Computed values

PBEsol predicts that NiAs-type nickel monosulfide has a lattice constant a of 3.406 Å, a lattice constant c of 5.079 Å, a density of 5.906 g/cm³ and a mean distance to the nearest neighbour of 2.341 Å. In experiments on it, a = 9.616 Å (hexagonal) and the density is 5.5 g/cm³ (NiAs type).

rSCAN predicts that SrCu2As2 (P-3m1) has a calculated band gap of 0.00 eV. Experimentally, SrCu2As2 (I4/mmm) has a band gap of 0 eV (metallic, no gap).

SevenNet-l3i5 (machine-learned potential) predicts that tetragonal CsO2 (I4/mmm) has a volume of 24.5 Å³ per atom. Experiment gives it a volume of 24.55 Å³/atom (diffraction).

r2SCAN gives Lu2CoGa8 (P4/mmm) a formation energy of -0.47 eV per atom.

PBEsol predicts that lanthanum copper oxyselenide (P4/nmm) has a static dielectric constant of 20.6.

r2SCAN gives InScO3 (P3m1) (cell parameters taken from LuScO3) a mean electron effective mass of 0.37 electron masses.

r²SCAN+rVV10 predicts that Sn2S2SeTe (P3m1) has a density of states within about 0.2 eV of the Fermi level of 0.245 states/eV per atom.

LDA gives VSn2S6 (P-3m1) (under uniaxial strain of +1.5% in the [0001] direction) a density of states within about 0.2 eV of the Fermi level of 0.303 states/eV per atom, a spin polarisation near the Fermi level of 87.37 % and a largest spin moment on one atom of 1.061 μB.

CHGNet 0.3.0+D3(BJ) (machine-learned potential) gives FeSi-type ruthenium monosilicide (P213) (under uniaxial strain of +0.75% in the [001] direction) a volume of 12.5 Å³ per atom.

PET-MAD-S 1.6 (machine-learned potential) gives ordered Zr0.75Ti0.25N (P4/mmm) (biaxial ε∥ = -0.75%, (001) plane) a volume of 11.5 Å³ per atom.

MACE-MPA-0+D3(BJ) (machine-learned potential) predicts that TiSn4S10 (P-3m1) has a shear modulus (Hill average) of 26.29 GPa, a Young's modulus (Hill average) of 65.91 GPa, an elastic constant C11 of 141.0 GPa, an elastic constant C12 of 45.61 GPa, an elastic constant C13 of 14.89 GPa and an elastic constant C33 of 44.15 GPa.

r2SCAN gives OsGe (P213) a volume of 14.7 Å³ per atom.

PBEsol predicts that BaPbHf2O6 (P4/mmm) (remark: doubtful) has a mean electron effective mass of 0.84 electron masses.

PBEsol predicts that PtNi3Si4 (R3) has a volume of 12.1 Å³ per atom.

r2SCAN gives ScYN2 (P4/mmm) a formation energy of -2.03 eV per atom.

PBE+D3(BJ) gives Ge2S2TeSe (P3m1) a density of states within about 0.4 eV of the Fermi level of 0.397 states/eV per atom.

PET-OMat-S (machine-learned potential) gives Li4MgZnSiGeO8 (Pm) (at 6 GPa) a volume of 10.2 Å³ per atom.

PBE gives hexagonal close-packed rhenium (under uniaxial strain of -1.6% in the [1-100] direction) (remark: without LO-TO splitting) a highest zone-center phonon frequency of 121 cm⁻¹.

PBE0@PBE predicts that a freestanding sheet of SnPtSe4 (uniaxial strain of +1.2% in the sheet plane, transverse to the shortest primitive vector) has an ionization potential of 6.41 eV.

PBE gives ordered BiIn0.5Ga0.5O3 (P-6m2) a mean distance to the nearest neighbour of 2.118 Å, a lattice constant a of 3.716 Å, a lattice constant c of 12.44 Å and a mean distance from the Bi site to its 6 nearest neighbours of 2.409 Å.

LDA predicts that gallium(II) sulfide (R-3m) has a calculated band gap of 1.38 eV. Experimentally, GaS (3-layer polytype, R-3m) has a band gap of 2.55 eV (film, room-temperature photoluminescence).

PBE predicts that W3Re (P2/m) has a lowest optical phonon at the zone centre (negative if imaginary) of 104.4 cm⁻¹.

PBE predicts that VCoSi (F-43m) has a calculated smallest direct gap of 1.069 eV.

SevenNet-l3i5 (machine-learned potential) predicts that BaPI (Cc) (biaxial ε∥ = +1.2%, (100) plane) has a volume of 37.7 Å³ per atom.